First-principles data

LaTiPd2 (space group #123), fixed LaScPd2 cell by r2SCAN+SOC -> density of states within about 0.2 eV of the Fermi level 1.090 states/eV per atom
ScY2AlN4 (space group I-4) by PBEsol -> mean electron mass 1.74 m_e
Al4N3P (space group #8) by HSE06 -> theoretical band gap 0.87 eV
Zn2CdGe3As6 (space group #5) by SCAN (remark: doubtful: it includes the strain energy of another functional's geometry) -> energy of formation -0.12 eV/atom
CaAgZnSi2 (space group #119), (001) biaxial strain, ε = +1.5% by HSE06 -> lowest optical phonon at the zone centre (negative if imaginary) 85.10 cm⁻¹
Si2CN4 (space group #41), (001) biaxial strain, ε = -0.5% by GFN1-xTB (tight binding) -> energy relative to the unstrained cell 0.715 meV/atom, mean in-plane stress, positive in tension -1.607 GPa
SrMg2H6 (space group #123), under 12 GPa pressure by optB86b-vdW -> volume 10.4 Å³/atom
KCuO (space group #139), (001) biaxial strain, ε = +1.5% by SevenNet-l3i5 (machine-learned potential) (remark: without LO-TO splitting) -> top optical phonon 559 cm-1
FeNi4 (space group #71), (100) biaxial strain, ε = +3% by r2SCAN -> net moment 1.18 μB/atom; vs measured: unstrained Fe0.2Ni0.8 (alloy, Fm-3m): saturation moment per atom = 1.03 μB (magnetisation)
SnO2 (space group #31) by r2SCAN (remark: doubtful: this method may have relaxed the cell to another structure than the given one) -> theoretical band gap 1.51 eV; vs measured: SnO2 (P42/mnm): band gap = 3.7 eV (n-type)
Al2GeSe (space group #122), (001) biaxial strain, ε = +3% by SevenNet-0 (machine-learned potential) -> volume 24.2 Å³/atom
PbCdSn2Se4 (space group #47) by MACE-MPA-0 (machine-learned potential) -> energy of formation -0.48 eV/atom